First-principles data

* K3DyV2O8 (P-3m1): TASK (remark: not the ground state) calculated widest band gap in the vicinity of the Fermi level 2.909 eV, calculated HOMO-LUMO energy gap ΔEHL 0.000 eV
* Cd2ZnSeTe2 (I-4m2), (100) surface, 4.4 Å film: DFT-HSE06 E_surf 0.21 J m-2
* TiCu2(010) surface (No. 63), 6.8 Å film: DFT (LDA) (remark: doubtful: it includes the strain energy of another functional's geometry) E_surf 1.99 J m-2
* Cr3Mn3O8 (No. 12), neutral oxygen vacancy defect (VO) (site 2 of 3), 28-atom cell, from the pure elements: DFT-HSE06 (remark: not the ground state) formation energy 5.12 eV
* NpSe (Fm-3m): DFT-r2SCAN N(E) within ~0.2 eV of EF 1.882 states/eV per atom, average electron speed at the Fermi level 1.673 10⁵ m/s, spin polarization around the Fermi energy 70.75 %, largest single-site spin moment (m_max) 3.902 Bohr magnetons; vs experiment: ordered moment = 1.3 μB (for Np)
* SrRhGe3 (No. 107), neutral strontium vacancy defect (VSr), 25-atom cell: optB86b-vdW N(E) within ~0.4 eV of EF 0.473 states/eV per atom
* LuB2C2 (No. 127), nitrogen incorporated on the carbon sublattice (NC), 12.5% N: DFT-r2SCAN lattice parameter a 5.281 Å, c lattice constant 3.465 Å, mean dopant–neighbour distance over the 3 closest atoms 1.529 Å, atomic volume change ΔΩ/Ω0 -0.640 %
* TlCdCrCl6(11-20) surface (No. 149), 13.0 Å film: MACE-MPA-0 (machine-learned potential) E_surf 0.15 J m-2
* BeZn3Te4 (No. 215), cadmium incorporated on the zinc sublattice (CdZn), 1 in 12: SevenNet-0 (machine-learned potential) substitution energy E_sub 0.09 eV
* ordered Mg0.2Cd0.4Hg0.4S(100) surface (No. 119), 6.2 Å film: HISS+SOC EA 3.93 eV
* silicon(IV) sulfide (No. 14), indium incorporated on the silicon sublattice (InSi), 1 in 12: DFT (LDA) (remark: doubtful) total magnetization of the cell 0.001 Bohr magnetons, largest single-site spin moment (m_max) 0.002 Bohr magnetons
* InSn(11-20) surface (No. 187), 4.9 Å film: optPBE-vdW (remark: doubtful) N(E) within ~0.2 eV of EF 0.645 states/eV per atom